Simulation summary

## TaPd₈ (I4/mmm, No. 139)
DFT (PBEsol) results
bulk modulus K: 216 GPa

## RuAg₂Cu₃ (P3m1, No. 156)
DFT (PBEsol) results
remark: doubtful
spin polarization around the Fermi energy: 1.06 %

## Sc2TaMn (Imm2)
PET-OMat-S (machine-learned potential) results
bulk modulus K: 97 GPa

## C₅H₅Cl₃Hf (P2₁/m, No. 11), at 1.5 GPa
r2SCAN+D3(BJ) results
computed E_g: 3.9 eV

## TiMnCoGa (F-43m), -2.4% biaxial strain in the (001) plane, other dimensions held
PBEsol+SOC results
computed E_g: 0.0 eV

## GeH3BCl5NSi (P21/m), at 1 GPa
DFT-LDA results
mean atomic volume: 17 Å^3/atom

## Ca₃Zn₂As₄ (C2/m, No. 12)
r2SCAN meta-GGA results
DOS within ~0.2 eV of E_F: 0.091 states/eV per atom
modulus of rigidity (Hill average): 35.13 GPa
E_Hill: 87.48 GPa
Poisson's ratio ν_H in the Hill approximation: 0.245
longitudinal sound speed in the polycrystalline material: 4.768 km/s
polycrystalline shear wave velocity: 2.771 km/s

## Ba₂SrSb₂ (P3̄m1, No. 164)
DFT (PBEsol) results
cell length a: 5.729 Å
lattice constant c: 7.219 Å
density: 4.902 g/cm^3
average nearest-neighbour interatomic distance: 3.432 Å

## Mn₂Fe₃AlS₈ (R3̄m, No. 166)
r2SCAN meta-GGA results
magnetic moment: 0.4 μB per atom

## TaWNbC₃ (P3m1, No. 156)
r2SCAN meta-GGA results
formation energy from the elements: -0.4 eV atom⁻¹

## Li₃Nb₂S₁₁ (C2/c, No. 15)
DFT (PBEsol) results
effective mass of electrons: 1.33 m_0

## Sc₂Sb₄O₈BrCl (I4/mmm, No. 139)
AM05 results
hole effective mass (harmonic mean over directions): 0.648 m_0

## Ba₄PtNi (C2/m, No. 12)
BEEF-vdW results
formation energy from the elements: -0.4 eV atom⁻¹

## Ta₂Nb₂C₅ (Cm, No. 8), +2.4% biaxial strain in the (001) plane
TM results
DOS within ~0.2 eV of E_F: 0.390 states/eV per atom

## CdPt₅Pd₂ (I4/mmm, No. 139), +3.6% shear strain between [001] and [100]
r2SCAN meta-GGA results
average nearest-neighbour interatomic distance: 2.733 Å
shortest Pd–X distance (X in the first shell): 2.707 Å
distance from palladium to the furthest atom in its first coordination sphere: 2.865 Å

## Mn6CAs2 (P-31m), at 10 GPa
vdW-DF-cx results
magnetic moment: 0.0 μB per atom

## A15 trivanadium silicide, +1.5% uniaxial strain along [111]
GW (G0W0 from PBE) results
DOS within ~0.2 eV of E_F: 1.269 states/eV per atom

## Bi2RuScO6 (P4/mmm)
MACE-MPA-0 (machine-learned potential) results
modulus of rigidity (Hill average): 55.24 GPa
E_Hill: 148.7 GPa
elastic stiffness c11: 238.3 GPa
elastic stiffness c12: 125.9 GPa
elastic stiffness c13: 113.3 GPa
elastic stiffness c33: 262.8 GPa

## Ir₂PtCu (P4/mmm, No. 123)
rVV10 results
remark: without LO-TO splitting
highest optical phonon frequency at Γ: 226 cm⁻¹

## BiTiF6 (R-3)
PET-OMat-S (machine-learned potential) results
remark: doubtful: it relaxed to a cell whose proportions differ from the given one's by over 8%
mean atomic volume: 18 Å^3/atom

## δ-AuSn (P63/mmc), +1.5% uniaxial strain along [0001], other dimensions held
r2SCAN meta-GGA results
DOS within ~0.2 eV of E_F: 0.322 states/eV per atom
average Fermi velocity: 11.99 10⁵ m/s

## Ga₅Al₃N₄Sb₄ (R3m, No. 160)
SCAN+rVV10 results
remark: doubtful: it includes the strain energy of another functional's geometry
formation energy from the elements: -0.3 eV atom⁻¹

## WCu₂Al₈ (C2/m, No. 12)
r2SCAN meta-GGA results
DOS within ~0.4 eV of E_F: 0.301 states/eV per atom

## CBrN (P4/nmm, No. 129)
PET-OMAD-S+D3(BJ) (machine-learned potential) results
remark: without LO-TO splitting
highest optical phonon frequency at Γ: 2207 cm⁻¹
measured: CBrN (Pmmn): highest zone-centre phonon = 2190 cm⁻¹ (polycrystal, 78 K, Raman)

## C₁₈H₁₅NO₂ (P2₁, No. 4)
rVV10 results
remark: doubtful: the cell isn't fully relaxed
hole effective mass (harmonic mean over directions): 5.026 m_0

## CS₂ (carbon bisulfide) (Cmce, No. 64), +4.5% biaxial strain in the (010) plane, other dimensions held
DSH results
computed E_g: 6.4 eV

## Ge₄S₂SeTe (R3m, No. 160), R3m order with 40% unlike pairs
r2SCAN meta-GGA results
energy per atom referenced to the R3m-ordered phase with 20% unlike pairs: -0.899 meV atom⁻¹

## Ni₅TlAs (P4/mmm, No. 123), on the lattice of Ni5AlAs
PBEsol+DMFT results
computed E_g: 0.0 eV

## AlB₄N₅ (I4̄, No. 82), +1.5% uniaxial strain along [001]
DD-r2SCANH results
computed E_g: 6.0 eV

## InN (indium mononitride) (P6₃/mmc, No. 194)
HSE06 hybrid DFT results
computed E_g: 0.3 eV
measured: InN (wurtzite, P63mc): band gap = 0.7 eV (298 K, approximate)

## LaMnRuP₂ (I4̄m2, No. 119)
PBEsol+DMFT results
largest persistent d-electron local moment in the paramagnet: 0.537 Bohr magnetons
largest instantaneous d-shell moment m_inst: 1.997 Bohr magnetons
quasiparticle mass enhancement: 1.345

## Cu₂CdGeTe₄ (I4̄, No. 82), -3% biaxial strain in the (001) plane
HSE06 hybrid DFT results
computed minimum vertical band gap: 0.486 eV